First-principles data

crystal	symmetry	case	method	average volume per atom [Å^3/atom]	measured
vacancy-ordered double perovskite Cs₂TiCl₆	-	-	PET-OMat-S+D3(BJ) (machine-learned potential)	30	volume 29.64 Å³/atom (diffraction)
Y₂Sc₂InN₅	I4/mmm	-	PBEsol	13	-
Te8S	C2	-	PBE	34	-
ordered Hf₀.₅Ti₀.₅O₂	I4̄m2	-	MACE-MPA-0 (machine-learned potential)	13	-
Mo₆GaAs	Pm3̄	(001) plane strained biaxially by -1%	PBE	15	-
ordered Zr₀.₂₅Ti₀.₇₅Si	Cmc2₁	(100) plane strained biaxially by +1.5%	r2SCAN	16	-
Hf₂ZrV₂S₁₀	R3m	-	PBEsol	18	-
VMoC	P3m1	(112̄0) plane strained biaxially by -0.5%	PBE	12	-
LaLuO₃	P3m1	external pressure of 4 GPa	PBE	14	-
A15 Ta3Ge	Pm-3n	-	optB88-vdW	17	-
rutile TiO2	P42/mnm	-	GFN1-xTB (tight binding)	9	volume 10.41 Å³/atom (diffraction)
wurtzite AlP	-	-	LDA	20	-
NbAg	P4/nmm	-	PBEsol	17	-
Hg5S4Se	R3m	at 6 GPa	Stillinger-Weber (force field)	24	-
HfSeS	P3̄m1	(0001) plane strained biaxially by +1.5%	LDA	22	-
YMnCo	Imma	(001) plane strained biaxially by -2%	PBEsol	15	-